First-principles data

[DFT-r2SCAN] Mg2GeO4 [Fd-3m]: shear modulus (VRH average) = 109.8 GPa, Hill Young's modulus EH = 274.3 GPa, elastic modulus C11 = 302.2 GPa, elastic modulus C12 = 122.0 GPa, elastic modulus C44 = 125.4 GPa, VRH Poisson's ratio = 0.249; vs expt.: shear modulus = 110 GPa (spinel, single crystal, 298 K), C11 = 300 GPa (spinel, single crystal, 298 K), C12 = 118 GPa (spinel, single crystal, 298 K), C44 = 126 GPa (spinel, single crystal, 298 K)
[DFT-HSE06] Cu4Ag3 [I4/mmm], Ni_Ag (12-fold site), 1-in-15 replacement: electronic DOS in a window of about ±0.4 eV centered on the Fermi energy = 0.237 states/eV per atom
[PET-OMat-S (machine-learned potential)] BeO [P63/m], neutral O_i, 36-atom supercell, Be-rich conditions: formation energy = 7.69 eV
[PET-MAD-S 1.6 (machine-learned potential)] MgCaNa2Br6 [R3]: bulk modulus = 25 GPa
[DFT-r2SCAN] RhNaSe2(11-20) surface [R-3m], slab thickness = 5.7 Å: E_vac − EF = 4.29 eV
[BEEF-vdW] GeCr2VSe2S4 [P1]: magnetic moment per atom = 0.73 μB/atom
[PET-MAD-S 1.6 (machine-learned potential)] Sc6Te2Se(010) surface [C2/m], slab thickness = 7.6 Å: γ_surf = 1.15 J/m²
[vdW-DF-cx+SOC] Co2CsS2(100) surface [I4/mmm], slab thickness = 3.7 Å: computed energy gap = 0.00 eV
[DFT (LDA)] Sn3In5Au4 [Fmm2], neutral V_Au, supercell size: 24 atoms, reference: pure elements (remark: doubtful: it includes the strain energy of another functional's geometry): formation energy = 1.21 eV
[DFT (LDA)] Sb2Se2S, ultrathin sheet: electron effective mass = 0.15 m_e
[DFT-PBEsol] Zn7Cu2La3(100) surface [C2/m], slab thickness = 4.4 Å: E_vac − EF = 3.28 eV
[PET-OMat-S (machine-learned potential)] Al2Ga2In2N3AsP2 [P1]: bulk modulus = 90 GPa
[DFT-r2SCAN] Sc2C(11-20) surface [P-3m1], slab thickness = 8.2 Å: electronic DOS in a window of about ±0.2 eV centered on the Fermi energy = 0.727 states/eV per atom
[DFT-r2SCAN] cubic FeGe: average volume per atom = 13.1 A^3/atom; vs expt.: volume = 12.89 Å³/atom (diffraction)
[GAM] Sc5Sb4Te [I4/m]: computed energy gap = 0.00 eV
[DFT-PBEsol] PdPtMg4Ge2, (11-20)-oriented film, ~9 Å thick, outermost Mg replaced by Cd: average nearest-neighbor distance = 2.622 angstrom, thickness d from the bottommost to the topmost atom = 7.259 angstrom, shortest interatomic distance between a substituted site and the remainder of the film = 2.815 angstrom